Simulation summary

At the PBE+D3(BJ) level, Ti2VS4Se2 (space group P3m1) (biaxially strained by -1% in the (0001) plane) shows a volume of 18 Å³/atom. According to rigid-ion Morse (force field), Sr3ZrTi2O9 (space group Cmmm) has a volume of 13 Å³/atom. According to DFT-PBEsol, anti-Ruddlesden-Popper Ca4Sb2O (space group I4/mmm) (biaxially strained by -0.8% in the (001) plane) has a volume of 25 Å³/atom. In experiments on unstrained Ca4Sb2O (I4/mmm), the volume is 25.53 Å³/atom (diffraction). According to DFT (r2SCAN), HgY (space group Pm-3m) has a volume of 25 Å³/atom. In the lab, HgY (Pm-3m) shows a volume of 24.96 Å³/atom (diffraction). According to PET-MAD-S 1.6 (machine-learned potential), ordered Sn0.4Ge0.6S0.4Te0.6 (space group Cm) (uniaxial strain ∥ [010]: -0.8%) has a volume of 27 Å³/atom. At the DFT-PBEsol level, ordered CsTlBr1.5Cl1.5 (space group Fmm2) shows a volume of 36 Å³/atom. According to DFT-PBE, TaW2Mo3N6 (space group P3m1) has a volume of 12 Å³/atom. At the DFT-PBEsol level, cadmium metastannate (CdSnO3) (space group C2/m) (biaxially strained by +1% in the (010) plane) shows a volume of 14 Å³/atom. According to RPBE, GaAl2Sb3 (space group P3m1) has a volume of 31 Å³/atom. At the DFT-PBEsol level, LiVF4 (space group I41md) (+2.4% biaxial strain in the (100) plane) shows a volume of 11 Å³/atom. At the PBE+D3 level, Mg3Zn4O7 (space group R3m) (R3m configuration, 14% heteroatomic pairs) shows a volume of 12 Å³/atom. At the DFT-PBEsol level, TaVO5 (space group P2_1/m) (uniaxial strain ∥ [100]: -3%) shows a volume of 13 Å³/atom. In experiments on unstrained TaVO5 (Pnma), the volume is 16.19 Å³/atom (diffraction). At the PET-MAD-S 1.6 (machine-learned potential) level, Pd5SiSn (space group R3m) (at 12 GPa) shows a volume of 15 Å³/atom. At the DFT (LDA) level, molybdenum monocarbide (MoC) (space group P3m1) (biaxially strained by +3% in the (0001) plane) shows a volume of 12 Å³/atom. According to SevenNet-l3i5 (machine-learned potential), Bi2RuFeO6 (space group R3) has a volume of 13 Å³/atom. According to DFT-PBE, TiTaSi2 (space group P-6m2) (+1.2% uniaxial strain along [001]) has a volume of 16 Å³/atom.